DFT results

Task: estimate the HSE06 hybrid DFT result for Ba2Fe2OS2F2 (I4/mmm).
Answer: computed minimum direct band gap 3.20 eV

Task: estimate the r2SCAN meta-GGA result for Bi$_{3}$Sc$_{4}$Se (R$\bar{3}$m).
Answer: width of the photon-energy interval showing hyperbolic behaviour 0.07 eV, chroma in the L*a*b* color space 2, lightness L* 72, red–green coordinate a* -1, CIELAB b* -2 and lowest plasma energy ħω_p over all polarisations 1.59 eV

Q: What does HSE06 hybrid DFT give for CuAu-ordered AlAs$_{2}$Ga?
A: The computed minimum direct band gap is 1.91 eV.

Q: What does r2SCAN meta-GGA give for tetragonal double perovskite O$_{6}$Sr$_{2}$WZn?
A: The mean atomic volume is 12.5 Å3/atom.
Experiment gives O6Sr2WZn (Fm-3m) a volume of 12.59 Å³/atom (diffraction).

Q: What does r2SCAN meta-GGA give for the (110) surface of GeNi$_{6}$Pr$_{12}$ (Im$\bar{3}$) (non-spin-polarized)?
A: The surface energy σ is 0.90 J/m².

Task: estimate the rev-vdW-DF2 result for Bi$_{2}$Ca$_{2}$O$_{2}$Se$_{3}$ (C2/m).
Answer: mean atomic volume 22.9 Å3/atom

Q: What does r2SCAN with the gap of HSE06, with independent particles give for orthorhombic CaHfO$_{3}$ (Pnma)?
A: The largest principal refractive index at 532 nm is 2.00.

Q: What does derived from displacements and Berry phases for the dielectric response (r2SCAN+U) give for F$_{6}$MnNaRb$_{2}$ (I4/mmm)?
A: The ω$_{min}$ of the polar optical modes is 109 cm⁻¹.